Simulation summary

| Formula | Space group | Case | Functional | Remark | Average volume per atom [A^3/atom] | observed |
|---|---|---|---|---|---|---|
| Ca3ZnN2O | P4/mmm | - | PBEsol | - | 15 | - |
| Pb3SiO8 | R-3 | - | PET-OMat-S (machine-learned potential) | - | 12 | - |
| Ni2RhSc | P4/mmm | - | r2SCAN | - | 13 | - |
| BeAg2TiS4 | I-42m | - | PBEsol+U | - | 20 | - |
| Ge3S2Se3Te | P3m1 | - | rVV10 | - | 23 | - |
| Pd4AuIn | C2/m | at 3 GPa | PET-MAD-S 1.6 (machine-learned potential) | - | 16 | - |
| HgMg4O5 | I4/m | - | SevenNet-0 (machine-learned potential) | - | 11 | - |
| AlAuLiCa | Cmc21 | - | r2SCAN | - | 21 | - |
| Al2O3 (aluminum oxide) | Cmc21 | (001) biaxial strain, ε = +3% | PBEsol | - | 14 | unstrained Al2O3 (R-3c): volume 8.47 Å³/atom (diffraction) |
| Zn6Te5Se | Cm | - | HISS | - | 27 | - |
| Zn2AgZr3 | P4/mmm | - | PET-MAD-S 1.6 (machine-learned potential) | - | 19 | - |
| Al2Li2Se3Te | C2 | - | PET-OMAD-S (machine-learned potential) | - | 24 | - |
| Cu2GeS3 | Cmc21 | - | PET-OMat-S (machine-learned potential) | - | 19 | - |
| Cd4BeSe3Te2 | Imm2 | under 3 GPa pressure | PET-OMat-S (machine-learned potential) | - | 28 | - |
| TiW2Ta | Imm2 | - | MACE-MPA-0 (machine-learned potential) | - | 17 | - |
| HgPb2MgTe4 | Pm | - | r2SCAN | - | 36 | - |
| Ga3Zn3V | R-3m | - | PET-MAD-S 1.6 (machine-learned potential) | - | 16 | - |
| Cs2PoBrCl5 | I4mm | - | PBEsol | - | 33 | - |
| HfTaF6 | Fm-3m | - | PBEsol | doubtful: a missing or small moment may come from starting with too little spin, or none | 17 | - |
| cubic calcium fluoride | - | - | r²SCAN+D4 | - | 13 | volume 13.59 Å³/atom (diffraction) |
| GaAl5N3As3 | P3m1 | - | PET-OMAD-S (machine-learned potential) | - | 16 | - |
| Al3InSb4 | Pmm2 | - | LDA | - | 30 | - |
| Hg4MgSSeTe3 | Cm | - | PBEsol | - | 31 | - |
| In3Ni3Rh3ScY2 | Imm2 | - | HSE06 | - | 17 | - |
| AuCaAs | I41md | - | PET-OMAD-S (machine-learned potential) | - | 23 | - |
| Sn2S3Te | P3m1 | - | LDA | - | 24 | - |
| HfGa2 | P6/mmm | - | r2SCAN | - | 17 | HfGa2 (I41/amd): volume 17.36 Å³/atom (diffraction) |
| Hf2PbGeO8 | Cmmm | - | PBEsol | - | 12 | - |
| YLaK2O4 | P2/m | - | CAM-B3LYP | - | 17 | - |
| Cu2Ta | I4/mmm | - | optPBE-vdW | - | 14 | - |
| matlockite-type BaFCl | - | - | r2SCAN | - | 23 | volume 23.56 Å³/atom (diffraction) |
| Al3Fe3Pt2RuTi3 | Imm2 | - | PBEsol | - | 13 | - |